Calculated properties

crystal  symmetry  experiment  method  cell volume per atom [Å³/atom]
TiWMoReS$_8$  Pmm2  -  PBE+D3(BJ)  17
monoclinic BiVO$_4$  -  volume = 12.93 Å³/atom (4 K, diffraction)  DFT-PBE  13
alpha-cristobalite SiO$_2$  -  volume = 14.35 Å³/atom (diffraction)  DFT (LDA)  13
KSn4P3O12  R3c  volume = 16.74 Å³/atom (293 K, diffraction)  MACE-MPA-0 (machine-learned potential)  18
pyrochlore La2Ti2O7  Fd-3m  La2Ti2O7 (P21): volume = 12.65 Å³/atom (diffraction)  DFT-PBEsol  13
AlIn$_2$GaO$_6$  R3  -  SevenNet-l3i5 (machine-learned potential)  11
Hf$_2$Ti$_2$N$_4$BrCl$_3$  Pm  -  SevenNet-0+D3(BJ) (machine-learned potential)  18
Ba2Li2CS  P-6m2  -  DFT-r2SCAN  22